HSE06 run on Hf11Ge5O32 (space group P-4) finished: calculated E_gap = 6.07 eV
r²SCAN run on La2Co9Ni8 (space group R-3m) finished: calculated E_gap = 0.00 eV
HSE06 run on ordered AuTe0.5S0.5 (space group Pmn2_1) finished: calculated E_gap = 1.18 eV
PBE run on EuO(OH) (space group R-3m) finished: calculated E_gap = 0.00 eV
HSE06 run on Fe2NiBe4Si2 (space group Fddd) finished: calculated E_gap = 0.89 eV
r²SCAN run on LaTiOsO6 (space group P312) finished: calculated E_gap = 1.51 eV
HSE06 run on Se (space group P-3m1) finished: calculated E_gap = 0.54 eV [measured: Se (P3121): band gap = 1.79 eV]
r2SCAN+rVV10 run on VP4 (space group C2/c) finished: calculated E_gap = 0.21 eV
PBEsol run on Cr4Mn5Sn2 (space group R-3m) finished: calculated E_gap = 0.00 eV
r2SCAN+rVV10 run on KCaInSb2 (space group Cmme) finished: calculated E_gap = 0.23 eV
r²SCAN run on KLa2MnS5 (space group I4/mcm) finished: calculated E_gap = 0.00 eV
r2SCAN+U run on SrCaMn2O6 (space group I-42m) finished: calculated E_gap = 1.08 eV
HSE06 run on tolovkite (IrSbS) (space group P213) finished: calculated E_gap = 2.20 eV
G0W0 with spin-orbit coupling run on BaHI (space group P4/nmm) finished: calculated E_gap = 4.49 eV
r²SCAN run on Li10Ni2Pt3Sb5 (space group C2) finished: calculated E_gap = 0.00 eV
r²SCAN run on FeNi3Be4 (space group P4/mmm) finished: calculated E_gap = 0.00 eV
HSE06 run on CaMoF6 (space group Fm-3m) finished: calculated E_gap = 2.25 eV
r²SCAN run on CsMn2Te2 (space group Fmmm) finished: calculated E_gap = 0.00 eV
HSE06 run on BaTeCl6 (space group P6_3/m) finished: calculated E_gap = 3.55 eV
r²SCAN run on ThGeN3 (space group P2_1/c) finished: calculated E_gap = 1.04 eV
r²SCAN run on TlSnAs2 (space group P3m1) finished: calculated E_gap = 0.00 eV
PBE run on diamond-cubic Ge (space group Fd-3m) finished: calculated E_gap = 0.00 eV
HSE06 run on β-SrCN2 finished: calculated E_gap = 4.35 eV
HSE06 run on Mg2V2O5 (space group C2/m) finished: calculated E_gap = 1.72 eV
PBE run on TiAl2Si (space group P4/nmm) finished: calculated E_gap = 0.00 eV
HSE06 run on LuRuO4 (space group Pca2_1) finished: calculated E_gap = 1.84 eV
HSE06 run on Fr2LiOs(CN)6 (space group Fm-3m) finished: calculated E_gap = 0.89 eV
an optimally tuned hybrid run on BeSO4 (space group P3_121) finished: calculated E_gap = 11.61 eV
r2SCAN+rVV10 run on Na2BeSnSe4 (space group C2) finished: calculated E_gap = 2.11 eV
r2SCAN+rVV10 run on KYGeS4 (space group P2_1) finished: calculated E_gap = 2.80 eV [measured: band gap = 3.15 eV]
HSE06 run on sulvanite-type Cu3NbS4 finished: calculated E_gap = 2.68 eV
r²SCAN run on KY(SO4)2 (space group C2) finished: calculated E_gap = 6.09 eV